Simulation summary

* Ti2CGe MAX phase (P63/mmc), +1% uniaxial strain along [0001]: SevenNet-l3i5 (machine-learned potential) elastic strain energy 0.661 meV atom⁻¹, uniaxial tensile stress (negative in compression) 1.567 GPa
* MnVPSb (P3m1), at 2 GPa: DFT-PBEsol net magnetization 0.44 Bohr magnetons per atom
* B2 RuAl (Pm-3m): DFT-PBE near-Fermi-level density of states (DOS, window half-width ≈ 0.2 eV) 0.805 states/eV per atom, average v_F 5.487 10⁵ m/s, shear modulus (VRH average) 108.2 GPa, aggregate Young's modulus Y (VRH) 276.1 GPa, elastic tensor component C11 320.2 GPa, elastic tensor component C12 147.6 GPa; vs lab value: shear modulus 106 GPa (polycrystal, experimental column of Table 8), Young's modulus 267 GPa
* Sn3SSe5 (P3m1, #156), -2% (0001) biaxial strain: HSE06@PBE theoretical smallest direct gap 1.403 eV; vs lab value: unstrained Sn3SSe5 (alloy, P-3m1): optical gap 1.41 eV (300 K, piezoreflectance)